DFT results

DFT-PBE run on MnNiCl4 [Cmmm] finished: highest spin moment of any atom = 4.182 Bohr magnetons
revPBE+D3(BJ) run on sphalerite-type CdSe finished: compression modulus = 52 GPa [experiment: CdSe (wurtzite, P63mc): bulk modulus = 53 GPa]
DFT-PBEsol run on ordered Hf0.5Zr0.5S2 [P2/m], -1% biaxial strain in the (100) plane (remark: doubtful) finished: effective mass of electrons = 0.48 m_e
DFT-PBEsol run on PbCdSSe [R3m], +2% biaxial strain in the (11-20) plane finished: V/N = 24.4 Å^3/atom
DFT (LDA) run on In3GaSbAs3 [Pmm2], +1% biaxial strain in the (001) plane finished: V/N = 28.2 Å^3/atom
MACE-MPA-0 (machine-learned potential) run on Na3AsS4 [P-421c] finished: V/N = 22.7 Å^3/atom
DFT (r2SCAN) run on HfGe2SiO8 [Cmm2] finished: hole effective mass (harmonic mean over directions) = 1.634 m_e
MACE-MPA-0+D3(BJ) (machine-learned potential) run on Cd3Mg3SSe5 [P3m1] finished: E_f = -0.93 eV per atom
DFT (LDA) run on NbPt2Se6 [C2/m], on the lattice of NbPt2S6 finished: density of electronic states g(E) within roughly 0.2 eV on either side of the Fermi level = 0.460 states/eV per atom
DFT-PBEsol run on Sr2RuGeO6 [I4/m] finished: V/N = 11.6 Å^3/atom
DFT-PBEsol run on WMn2Sn [Fm-3m] finished: calculated bandgap energy = 0.00 eV
DFT-PBEsol run on ordered Si0.375Ge0.625 [Pmm2], -0.75% biaxial strain in the (100) plane finished: lowest zone-centre optic mode frequency (negative when imaginary) = 76.32 cm-1